| formula | symmetry | case | method | remark | calculated lowest direct band-gap energy E_dir [eV] | experimental value |
|---|---|---|---|---|---|---|
| Cs2OsO2Cl4 | I4/mmm | (100) surface, 10.8 Å film | HISS | - | 3.857 | - |
| (110)-oriented AgGaLaSc surface | F-43m, cubic | 5.1 Å thick | HISS | doubtful: the gap is so narrow that the bands may be crossed or inverted | 0.231 | - |
| (110)-oriented CdGeN2 surface | I-42d, tetragonal | 6.9 Å thick | HSE06 hybrid DFT | - | 2.303 | - |
| Se6SnSr5 | C2/m, monoclinic | - | DFT-LDA | - | 2.685 | - |
| (11-20)-oriented HgO3Pb surface | R-3, rhombohedral | 11.6 Å thick | HSE06 hybrid DFT | - | 0.991 | - |
| AsGePZn | Cc, monoclinic | - | DFT-LDA | - | 0.552 | - |
| Ba2AuO2I | R-3m | - | HSE06 hybrid DFT | - | 3.463 | - |
| MnAlGe | Pnma | - | DFT (PBEsol) | - | 0.557 | - |
| (110)-oriented As2Ga3P surface | C2221, orthorhombic | 15.9 Å thick | HISS+SOC | - | 1.882 | - |
| MgHg4Te5 | R3m | (010) surface, 4.6 Å film | HSE06 hybrid DFT | - | 2.192 | - |
| O6Si2Zr | C2/c, monoclinic | - | HSE06 hybrid DFT | - | 6.955 | - |
| (110)-oriented HfSe4Ti surface | Imma, orthorhombic | 10.3 Å thick | HSE06 hybrid DFT | - | 0.980 | - |
| tetragonal BaO2 | I4/mmm | (100) surface, 9.4 Å film | HSE12 | - | 3.199 | - |
| In2O3Ti | Pnma, orthorhombic | - | HSE06 hybrid DFT | - | 1.748 | - |
| ClIRb | P-1, triclinic | - | DFT (PBEsol) | - | 2.021 | - |
| (100)-oriented BaNb2O6 surface | Pbam, orthorhombic | 9.1 Å thick | HSE06 hybrid DFT | - | 4.484 | bulk BaNb2O6 (C2221): band gap = 3.84 eV (powder, diffuse reflectance) |